When rhombohedral Sn₃N₄ (R3̄m, No. 166) is calculated with hybrid DFT (HSE06), the energy of formation is 0.56 eV/atom.
When rhombohedral Cd₂AlBiO₆ (R3, No. 146) is calculated with DFT (LDA), the computed band gap is 0.76 eV.
We ran r2SCAN+D3(BJ) on tetragonal Bi₂O₂Se (I4/mmm, No. 139) (-0.5% axial strain in the [100] direction) and found that its volume is 18.3 Å³/atom. Measurements on unstrained Bi2O2Se (I4/mmm) find a volume of 18.49 Å³/atom (diffraction).
We ran r2SCAN+D3(BJ) on monoclinic HfS₃ (P2₁/m, No. 11) (uniaxially strained by +4.5% along [010], zero transverse strain) and found that its energy relative to the unstrained cell is 19.96 meV/atom and its uniaxial stress, positive in tension is 6.682 GPa.
We ran hybrid DFT (HSE06) on rhombohedral Ca₂HgO₃ (R3̄m, No. 166) and found that its computed smallest direct gap is 3.988 eV.
When tetragonal MgCd₃S₄ (I4̄2m, No. 121) is calculated with hybrid DFT (HSE06), the density is 4.109 g/cm³, the mean distance to the nearest neighbour is 2.489 Å, the lattice constant a is 5.829 Å, the lattice constant c is 11.65 Å and the mean distance from S to its 4 nearest neighbours is 2.524 Å.
When Cd2HgZnSe4 (Cm) (-1.6% biaxial strain in the (001) plane) is calculated with DFT (r2SCAN), the computed smallest direct gap is 0.609 eV.
When tetragonal CdPt₅Sb (P4/mmm, No. 123) is calculated with DFT (PBEsol), the density of states within about 0.2 eV of the Fermi level is 0.432 states/eV per atom, the shear modulus (Hill average) is 64.39 GPa, the Young's modulus (Hill average) is 174.5 GPa, the elastic constant C11 is 256.7 GPa, the elastic constant C12 is 180.2 GPa and the elastic constant C13 is 166.8 GPa.
We ran BLYP+U on tetragonal HfTiN₂O (I4mm, No. 107) and found that its static permittivity is 24.5.
We ran hybrid DFT (HSE06) on monoclinic B₃AlN₂As₂ (Cm, No. 8) (remark: without LO-TO splitting) and found that its top optical phonon is 924 cm-1.
We ran hybrid DFT (HSE06) on L12 FePt₃ ((001) plane strained biaxially by -0.8%) (remark: not the ground state) and found that its net moment is 1.32 μB/atom. Measurements on unstrained FePt3 (disordered fcc, Fm-3m) find a saturation moment per atom of 1 μB (disordered by cold working, low temperature).
We ran r2SCAN+D3(BJ)-ATM on trigonal Na₂LiRhH₆ (P3̄m1, No. 164) and found that its volume is 11.2 Å³/atom.
We ran MACE-MPA-0 (machine-learned potential) on tetragonal Zr₂NbIn (P4/mmm, No. 123) (remark: without LO-TO splitting) and found that its top optical phonon is 164 cm-1.
We ran DFT (PBEsol) on monoclinic SrV₂O₆ (C2/m, No. 12) (remark: without LO-TO splitting) and found that its top optical phonon is 905 cm-1.
We ran WC on Zr3CuAu2Ga3Sn3 (P-1) (-3% biaxial strain in the (010) plane) and found that its density of states within about 0.4 eV of the Fermi level is 0.425 states/eV per atom.
We ran B3LYP on tetragonal GdOF (P4/nmm, No. 129) and found that its net moment is 2.33 μB/atom.